Calculated properties

formula & space group & system & theory & remark & result & observed \\
\hline
PbSb2Te4 & R-3m, rhombohedral & - & r2SCAN & - & computed bandgap 0.67 eV & - \\
K3YIr2O9 & P63/mmc & - & r2SCAN & - & net magnetic moment μ 0.00 μB per atom & - \\
Na2NiF4 & Cmmm, orthorhombic & - & r2SCAN+rVV10 & - & volume per atom 13.1 Å^3/atom & - \\
dzharkenite (FeSe2) & - & - & r2SCAN & - & computed bandgap 0.46 eV & FeSe2 (orthorhombic, Pnnm): band gap = 1.0 eV \\
RbCuO2 & Cmcm & - & PBE & - & formation energy from the elements -1.00 eV/atom & - \\
Zr6NiAl2 & P-62m, hexagonal & - & r2SCAN & - & net magnetic moment μ 0.00 μB per atom & - \\
Li2MgVH6 & R3, rhombohedral & - & r2SCAN & - & density ρ 1.78 g/cm3; energy above the convex hull of competing phases 26 meV/atom; cohesive energy 2.68 eV/atom & - \\
CrMn5AlGe & R3m & - & r2SCAN & - & volume per atom 14.5 Å^3/atom & - \\
LiErS2 & P-3m1, trigonal & - & rev-vdW-DF2 & - & volume per atom 19.9 Å^3/atom & - \\
Ge & P-3m1, trigonal & - & r2SCAN & - & net magnetic moment μ 0.00 μB per atom & - \\
Co2O3 & P-1 & - & r2SCAN+U & - & maximum local magnetic moment 2.98 μB; net magnetization 0.00 T; E(lowest non-FM order) − E(FM) -22 meV per magnetic atom & - \\
BaCuCrS3 & Cmcm & - & r2SCAN, Reuss's bound at 300 K & - & B_R (300 K, r2SCAN) 63.8 GPa & - \\
CrSCl & I41md & - & HSE06 & - & computed smallest valence-to-conduction band separation at the same k-point 2.77 eV & - \\
NaSbTe2 & R-3m, rhombohedral & - & HSE06 & - & computed smallest valence-to-conduction band separation at the same k-point 1.44 eV & NaSbTe2 (alloy, Fm-3m): band gap = 0.47 eV \\
TlNbS3 & P63mc, hexagonal & - & HSE06 & - & computed smallest valence-to-conduction band separation at the same k-point 0.56 eV & - \\
Li2BiFe3O8 & P4332 & - & r2SCAN+U & - & net magnetic moment μ 0.00 μB per atom & - \\
AlSiTe3 & P-31m, trigonal & - & vdW-DF3-opt2 & - & net magnetic moment μ 0.00 μB per atom & - \\
Ni7O8 & Fm-3m, cubic & - & PBE+U & - & ion-clamped dielectric constant 5.77; lowest optical phonon frequency at Γ 150 cm^-1; highest zone-centre vibrational frequency including the LO shift 609 cm^-1 & - \\
Sm3Pd3Bi4 & I-43d, cubic & compare: mixture & RPBE & 4f levels left out & DFT-RPBE band gap energy E_g 0.00 eV & - \\
HfP2S6 & Fdd2, orthorhombic & - & r2SCAN+rVV10 & - & volume per atom 26.1 Å^3/atom & - \\
Sr2AgZn2P3 & P63/mmc, hexagonal & - & r2SCAN & - & net magnetic moment μ 0.00 μB per atom & - \\
Cs3Pb3BiSb2 & P3m1, trigonal & - & r2SCAN & - & computed bandgap 0.46 eV & - \\
CaFe2Ge2 & C2/m, monoclinic & - & r2SCAN & - & density ρ 5.75 g/cm3; energy above the convex hull of competing phases 51 meV/atom; cohesive energy 4.14 eV/atom & - \\
RbCr2F6 & Fm-3m & - & r2SCAN & - & density ρ 3.93 g/cm3; cohesive energy 4.42 eV/atom; total DOS at the Fermi energy 0.254 per eV per atom & - \\
MgCoAl2 & Cmcm, orthorhombic & - & PBE & - & volume per atom 15.8 Å^3/atom & - \\
Sr9ZnO10 & C2/m & no spin & r2SCAN+U & - & density ρ 4.89 g/cm3 & - \\
(P3N3Br2Cl4)(Br2) & Cm, monoclinic & - & r2SCAN+D4 & - & net magnetic moment μ 0.00 μB per atom & - \\
TlLaSe2 & Fd-3m, cubic & - & r2SCAN+rVV10 & - & density ρ 6.60 g/cm3; energy above the convex hull of competing phases 10 meV/atom; cohesive energy 4.63 eV/atom & - \\
AgMnCl3 & P6322, hexagonal & - & r2SCAN+rVV10 & - & density ρ 4.23 g/cm3; energy above the convex hull of competing phases 36 meV/atom; cohesive energy 3.35 eV/atom & - \\
Rb3Mo2Cl9 & R3m, rhombohedral & - & PBE & - & maximum local magnetic moment 1.34 μB; net magnetization 0.00 T; E(lowest non-FM order) − E(FM) -134 meV per magnetic atom & - \\
BeGaAsTe & Pmn21, orthorhombic & - & r2SCAN & - & net magnetic moment μ 0.00 μB per atom & - \\
LiMnFeO3 & C2221, orthorhombic & - & r2SCAN+U & - & net magnetic moment μ 0.00 μB per atom & - \\